Simulation summary

ZrHf3O8 (Pmmm, No. 47) | DFT (r2SCAN) (remark: doubtful: it includes the strain energy of another functional's geometry) | formation energy per atom: -3.85 eV/atom
YBiSbO4Br (I4/mmm, No. 139), ε_biax = +1.5% in the (001) plane | DFT-PBEsol | strain energy Es: 5.563 meV per atom | average in-plane stress (σxx + σyy)/2 (tensile > 0): 3.583 GPa
Ga6P2AsSb3 (P3m1, No. 156), sheared by +4.5% between the [0001] and [11-20] axes | DFT-PBEsol | computed band gap Eg: 0.00 eV
Ba3CoIrO6 (C2/c, No. 15) | DFT (r2SCAN) | largest single-site spin moment (m_max): 2.710 μB
LuNbO4 (P-4m2, No. 115) | HSE06@PBE | computed min. direct gap: 4.487 eV
pyrite IrO2, ε_biax = -1% in the (111) plane | DFT-PBEsol (remark: without LO-TO splitting) | highest optical phonon frequency at Γ: 719 cm⁻¹; vs expt.: unstrained IrO2 (rutile, P42/mnm): highest zone-centre phonon 752 cm⁻¹ (Raman scattering)
RbTe2O6 (Fd-3m, No. 227), at the lattice parameters of KTe2O6 | DFT-PBE | mean distance to the closest neighbouring atom: 2.132 Å | average Rb-site bond length (6 nearest neighbors): 3.201 Å
spinel CdFe2O4 (Fd-3m, No. 227) | LAK (remark: not the ground state) | largest single-site spin moment (m_max): 4.182 μB